We ran r²SCAN on AlSr$_{2}$Zn$_{7}$ [P-4m2] and found that its incompressibility is 57 GPa.
We ran r²SCAN on CuSi$_{4}$Zr$_{2}$(171) surface [Cmcm] and found that its E$_{vac}$ − E$_{F}$ is 4.34 eV.
We ran r2SCAN+rVV10 on As$_{4}$HgSi$_{2}$Zn [I-4] and found that its ΔE$_{f}$ is -0.14 eV per atom.
We ran r²SCAN on Al$_{2}$Ca$_{4}$MgO$_{14}$Si$_{3}$ [P1] and found that its net spin moment is 0.00 μB/atom.
We ran a photodiode's simulation (drift-diffusion, with HSE06's gap and carriers and r2SCAN+rVV10's spectrum) on Br$_{2}$PtTe [P-1] (remark: for evenly absorbed light, since the calculation absorbs none) and found that its bandwidth (BW) as a photodiode is 3.99 GHz and its saturation photocurrent per unit area is 3031.8 A/cm².
When GeRuSm [P4/nmm] is calculated with r²SCAN, the average volume per atom is 20.6 Å3/atom. Measurements on GeRuSm (Pnma) find a volume of 19.11 Å³/atom (diffraction).
We ran GGA-PBEsol on BCNb$_{2}$ [Cmcm] and found that its electrical resistivity at 300 K is 23.9 micro-ohm cm.
When C$_{3}$GaTi$_{4}$ MAX phase (spin-orbit: if heavy) is calculated with r²SCAN, the phonon-limited resistivity at room temperature along the most conductive direction (r2SCAN, with any spin-orbit correction) is 13.97 micro-ohm cm, the resistivity anisotropy ρ$_{max}$/ρ$_{min}$ (r2SCAN, with any spin-orbit correction) is 5.47, the Ziman resistivity ρ$_{e}$-ph at T = 77 K (r²SCAN plus SOC correction, if any) is 2.35 micro-ohm cm, the phonon-limited TCR at room temperature (r2SCAN, including any SOC correction) is 0.420 % per K, the Drude relaxation time at room temperature (r2SCAN, with any spin-orbit correction) is 26.1 fs and the unscreened plasma frequency (r2SCAN, spin-orbit corrected where applicable) is 3.13 eV.
When rock-salt HgTe(211) surface is calculated with r2SCAN+rVV10 (remark: perhaps lowered by a distortion), the surface energy σ is 0.39 J/m².
We ran HSE on LiNbO$_{2}$ [P6$_{3}$/mmc] and found that its average volume per atom is 9.4 Å3/atom. As measured, it has a volume of 9.66 Å³/atom (diffraction).
We ran r²SCAN on Ag$_{12}$Al$_{5}$Sr$_{2}$(0001) surface [R-3m] and found that its surface energy σ is 1.04 J/m².
We ran HSE on AgCuSiTe$_{4}$Zn [I-4] and found that its theoretical direct gap E$_{g}$^dir is 1.60 eV and its theoretical E$_{g}$ (with SOC) is 1.39 eV.
We ran r2SCAN+U on 6H-Ba$_{3}$Fe$_{2}$O$_{9}$Te (temperature: 300) and found that its four-phonon contribution to the total scattering rate of heat-carrying phonons at room temperature (BTE, r2SCAN+U) is 7.4 % and its MFP above which phonons contribute half of κ$_{L}$ at room temperature from the Boltzmann transport equation with r²SCAN+U is 37.4 nm.
When Hf$_{2}$N$_{3}$Sc [Immm] is calculated with r²SCAN, the ΔE$_{f}$ is -2.05 eV per atom.
When Na3Sr2SbO6 [C2/m] is calculated with PBE0, the net spin moment is 0.00 μB/atom.
We ran HSE on BaO$_{8}$SrY$_{4}$ [Pmc2$_{1}$] and found that its average volume per atom is 15.1 Å3/atom.
We ran r²SCAN on CaRuO4 [P2/c] and found that its D$_{calc}$ is 4.65 g/cc, its energy relative to competing phases is 24 meV/atom and its cohesive energy E$_{c}$ is 5.07 eV per atom.
We ran HSE on CuAu-ordered CuInS$_{2}$ and found that its average volume per atom is 21.5 Å3/atom. As measured, CuInS2 (I-42d) has a volume of 21.22 Å³/atom (diffraction).
When AgCuAl2O4 [P-6m2] is calculated with DD-RSH-CAM with spin-orbit coupling, the theoretical smallest vertical gap relative to the band gap E$_{g}$, both from DD-RSH-CAM is 1.38 eV.
We ran r²SCAN on F$_{3}$NaPd [P-1] and found that its D$_{calc}$ is 4.43 g/cc, its energy relative to competing phases is 5 meV/atom and its cohesive energy E$_{c}$ is 3.62 eV per atom.
We ran PBE0 on scheelite-type DyNbO$_{4}$ and found that its static relative permittivity is 18.0. Experiment gives DyNbO4 (C2/c) a static permittivity of 17.8 (ceramic, microwave frequency (GHz)).
When In$_{4}$NaPd$_{2}$ [P4/mmm] is calculated with r²SCAN, the ρ(300 K) for 8 nm × 8 nm wire (r2SCAN, SOC-corrected where applicable) is 24.3 micro-ohm cm, the Drude relaxation time at room temperature (r2SCAN, with any spin-orbit correction) is 9.1 fs, the electron-phonon resistivity at 77 K in the Ziman approximation is 2.74 micro-ohm cm, the unscreened plasma frequency (r2SCAN, spin-orbit corrected where applicable) is 6.53 eV, the phonon-limited TCR at room temperature (r2SCAN, including any SOC correction) is 0.342 % per K and the resistivity anisotropy ρ$_{max}$/ρ$_{min}$ (r2SCAN, with any spin-orbit correction) is 1.43.
When CaBi2Te4 [R-3m] is calculated with r2SCAN+rVV10, the max. principal κ$_{L}$ (300 K, BTE, r2SCAN) is 2.77 W/(m K).
When pyrochlore Gd$_{2}$O$_{7}$Zr$_{2}$ is calculated with HSE06, on the structure from r2SCAN, of the electrons alone, at long wavelengths, the birefringence Δn is 0.000 and the index of refraction is 2.047.
When GaMg$_{3}$Ni$_{2}$ [Fd-3m] (double counting: fixed, bands: pbesol, kelvin: 600) is calculated with PBEsol+DMFT at 600 K with a fixed double counting, the relative resistivity variation (assumed scattering rate 1/τ → 0.1/τ) is 87 %.
We ran r²SCAN on O$_{40}$Sr$_{4}$Ta$_{25}$ [P2/m] and found that its D$_{calc}$ is 10.42 g/cc, its energy relative to competing phases is 30 meV/atom, its cohesive energy E$_{c}$ is 7.34 eV per atom and its Fermi-level density of states is 0.14 per eV per atom.
When Ca$_{4}$HfO$_{6}$ [R-3c] is calculated with r²SCAN, the D$_{calc}$ is 4.82 g/cc, the energy relative to competing phases is 130 meV/atom and the cohesive energy E$_{c}$ is 6.17 eV per atom.
We ran r2SCAN+rVV10 on CdCsLaTe$_{3}$ [Cmcm] and found that its ΔE$_{f}$ is -1.37 eV per atom.
We ran HSE on Zn3Zr2O7 [Cmc21] and found that its net spin moment is 0.00 μB/atom.
When GeO$_{4}$Si [I-4] is calculated with HSE, the theoretical direct gap E$_{g}$^dir is 6.87 eV.
We ran r2SCAN+rVV10 on Bi3AlS6 [Cmc21] and found that its κ$_{L}$ along a at room temperature (BTE, r2SCAN) is 0.63 W/(m K), its lattice contribution to the thermal conductivity along b at room temperature (Boltzmann transport, r2SCAN meta-GGA) is 0.51 W/(m K), its lattice thermal conductivity along [001] at room temperature obtained by solving the BTE with r2SCAN force constants is 0.76 W/(m K), its phonon mean free path at which the normalized cumulative κ$_{L}$ reaches 0.5 (BTE with r2SCAN, T = 300 K) is 5.6 nm, its κ$_{L}$ (avg., isotopically pure, 300 K, r2SCAN-BTE) is 0.64 W/(m K) and its 4ph scattering rate Γ$_{4ph}$ normalised by the total rate for heat-carrying modes at room temperature (BTE with r2SCAN force constants) is 23.7 %.
We ran r²SCAN on InNi$_{6}$Y$_{12}$ [Im-3] and found that its G-modulus is 30 GPa and its modulus of elasticity in tension is 76 GPa.